* AlBAs2 (R3m), at 15 GPa: DFT-PBEsol (remark: without LO-TO splitting) highest zone-center phonon frequency 696 cm⁻¹
* Pd: SevenNet-l3i5 (machine-learned potential) shear modulus (Hill average) 53.12 GPa, Young's modulus (Hill average) 144.0 GPa, elastic constant C11 204.0 GPa, elastic constant C12 147.3 GPa, elastic constant C44 80.80 GPa, Poisson's ratio (Hill average) 0.355 [lab value: shear modulus 43.6 GPa (fcc, 298 K, annealed), Young's modulus 117 GPa (fcc), C11 227.1 GPa (fcc, 298 K), C12 173 GPa (fcc), C44 71.2 GPa (0 K, adiabatic), Poisson's ratio 0.39 (296 K, annealed)]
* Hf2VN3 (P-3m1): DFT-PBEsol (remark: doubtful) density 11.90 g/cm³, mean distance to the nearest neighbour 2.168 Å, lattice constant a 3.121 Å, lattice constant c 7.440 Å, mean distance from the V site to its 6 nearest neighbours 2.128 Å
* HfZrTi2N4 (P4mm): DFT-PBE (remark: doubtful: it includes the strain energy of another functional's geometry) formation energy -1.71 eV per atom
* Na2PtH4 (I4/mmm), +1% biaxial strain in the (001) plane: DFT-r2SCAN volume 13.0 Å³ per atom [lab value: unstrained Na2PtH4 (I4/mmm): volume 13.49 Å³/atom (diffraction)]
* ZrSiC2 (P3m1), -1.2% uniaxial strain along [11-20]: DFT-PBEsol hole mass (harmonic mean over directions) 0.283 m_e, shear modulus (Hill average) 49.88 GPa, Young's modulus (Hill average) 136.2 GPa, energy relative to the unstrained cell 1.190 meV/atom, uniaxial stress, positive in tension -2.373 GPa
* MgS (F-43m): DFT-PBE theoretical band gap 3.38 eV
* beta-NiZn (Pm-3m): DFT-PBEsol formation energy -0.26 eV per atom
* Pt3Ni2 (P-3m1), on the lattice of Al3Ni2: DFT-PBEsol mean distance to the nearest neighbour 2.408 Å, mean distance from the Pt site to its first shell of neighbours 2.604 Å
* NaI (Fm-3m): DFT-PBEsol lattice constant a 6.408 Å, density 3.784 g/cm³, mean distance to the nearest neighbour 3.204 Å, mean distance from I to its 6 nearest neighbours 3.204 Å [lab value: a = 6.473 Å (rocksalt, 298 K), density 3.6689 g/cm³ (cubic, single crystal, 300 K)]
* B2AsSb (R3m), +1.5% biaxial strain in the (11-20) plane: PET-MAD-S 1.6 (machine-learned potential) mean lattice thermal conductivity at 300 K 239.4 W/(m K), lattice thermal conductivity across the c axis at 300 K 285.9 W/(m K), lattice thermal conductivity along the c axis at 300 K 146.4 W/(m K), mean lattice thermal conductivity at 300 K with a single isotope of each element 298.2 W/(m K)
* B2 PdCa: DFT-PBEsol volume 20.9 Å³ per atom